DFT results

CdF2 (Pbcn); PBE (remark: without LO-TO splitting); highest zone-center phonon: 427 cm-1 [expt.: CdF2 (Fm-3m): highest zone-centre phonon = 315 cm⁻¹ (300 K, Raman scattering)]
rhombohedral InGaO3 (R-3, #148); HSE06@PBE; calculated band gap: 3.28 eV [expt.: InGaO3 (β-Ga2O3 type, C2/m): band gap = 3.3 eV (approximate)]
rhombohedral ordered ZnSn0.5Ge0.5O3 (R3, #146); SevenNet-0 (machine-learned potential); shear modulus (Hill average): 29.54 GPa; Young's modulus (Hill average): 83.01 GPa; elastic constant C11: 273.5 GPa; elastic constant C12: 140.4 GPa; elastic constant C13: 83.12 GPa; elastic constant C33: 191.3 GPa
tetragonal InGa2As3 (I-4m2, #119), biaxially strained by -1.2% in the (001) plane; PET-OMAD-S (machine-learned potential); volume: 24.2 Å³/atom
trigonal GaAl2As2P (P3m1, #156); PBEsol+D3(BJ) (remark: doubtful: it includes the strain energy of another functional's geometry); formation energy: -0.37 eV/atom
D022 NbPd3 (I4/mmm); PBEsol; volume: 15.0 Å³/atom [expt.: volume = 14.90 Å³/atom (diffraction)]
orthorhombic AgFeMnO4 (Imma, #74); r2SCAN (remark: not the ground state); magnetic moment: 1.14 μB/atom
GeCrTe3, sheet, +3.6% biaxial strain in its plane; HSE06; ionization potential: 5.76 eV
trigonal ordered Rb0.5Li0.5CuTe (P-3m1, #164); LDA; hole mass (harmonic mean over directions): 0.192 m_e
rhombohedral ordered Ta0.4Nb0.6N (R-3m, #166), pressure: 5 GPa; r2SCAN; volume: 10.6 Å³/atom
B1 hafnium mononitride; PBE; density of states within about 0.2 eV of the Fermi level: 0.315 states/eV per atom; mean Fermi velocity: 10.58 10⁵ m/s; shear modulus (Hill average): 160.5 GPa; Young's modulus (Hill average): 402.0 GPa; elastic constant C11: 583.3 GPa; elastic constant C12: 113.8 GPa [expt.: shear modulus = 202 GPa (cubic), Young's modulus = 530 GPa (fcc), C11 = 679 GPa (rock salt), C12 = 119 GPa (295 K, neutron scattering)]
tetragonal GeSc2Te4 (I-4m2, #119); PBEsol (remark: doubtful: the gap is so narrow that the bands may be crossed or inverted); calculated band gap: 0.07 eV